[HSEsol] trigonal Mg₃Sb₂: a-axis lattice constant = 4.540 Å, unit cell dimension c = 7.161 Å; vs measured: a = 4.57, c = 7.22 Å
[revPBE+D3] alpha-KHF2 [I4/mcm]: a-axis lattice constant = 5.752 Å, unit cell dimension c = 6.931 Å; vs measured: a = 5.67, c = 6.81 Å (tetragonal)
[MS2] scheelite-type CaO₄W: cell volume per atom = 13.0 A^3/atom; vs measured: volume = 13.02 Å³/atom (298 K, diffraction)
[vdW-DF-cx, Reuss's bound, as under hydrostatic pressure] strontianite (CO₃Sr): B0 = 59 GPa; vs measured: bulk modulus = 58 GPa (strontianite, isothermal, pressure derivative assumed 4, DAC compression)
[PBEsol, Reuss's bound at 300 K, on the crystal relaxed again in that] YNi2B2C [I4/mmm]: B0 = 192 GPa; vs measured: bulk modulus = 201.6 GPa (single crystal, 77 K, from ultrasonic single-crystal elastic constants)
[rev-vdW-DF2] BrFPb [P4/nmm]: B0 = 45 GPa
[BEEF-vdW] B20 MnSi [P2₁3]: magnetic moment per atom = 0.50 μ_B/atom; vs measured: saturation moment per atom = 0.2 μB (magnetization measurement)
[HSE06] perovskite O₃ScTb: a-axis lattice constant = 5.712 Å, lattice constant b = 7.920 Å, unit cell dimension c = 5.433 Å; vs measured: a = 5.73, b = 7.916, c = 5.464 Å (orthorhombic perovskite, Pnma setting, powder X-ray diffraction, on the paper's own axes)
[HSE06] In₂MgS₄ [Imma], at the r2SCAN geometry: theoretical VBM–CBM gap = 1.98 eV
[BLYP] alpha-quartz-type GaAsO4 [P3121]: B0 = 34 GPa
[r²SCAN+D4] rock salt AgBr [Fm3̄m]: cell volume per atom = 23.8 A^3/atom; vs measured: volume = 24.04 Å³/atom (diffraction)
[LDA] monoclinic GaTe: cell volume per atom = 28.4 A^3/atom; vs measured: volume = 29.94 Å³/atom (diffraction)
[HLE17] alpha-V2O5 [Pmmn], on the r2SCAN+rVV10 structure: theoretical direct band gap = 2.13 eV; vs measured: smallest direct gap = 2.3 eV (powder, diffuse reflectance)
[revTPSS] chalcopyrite CuGaSe₂: a-axis lattice constant = 5.608 Å, unit cell dimension c = 11.120 Å; vs measured: a = 5.607, c = 10.99 Å (chalcopyrite)
[PBE+D3] zinc blende GaSb [F4̄3m]: formation energy per atom = -0.11 eV/atom; vs measured: formation enthalpy = -43.9 kJ/mol (zincblende, 300 K)
[r²SCANh] alpha-quartz GeO₂: cell volume per atom = 13.6 A^3/atom; vs measured: volume = 13.53 Å³/atom (diffraction)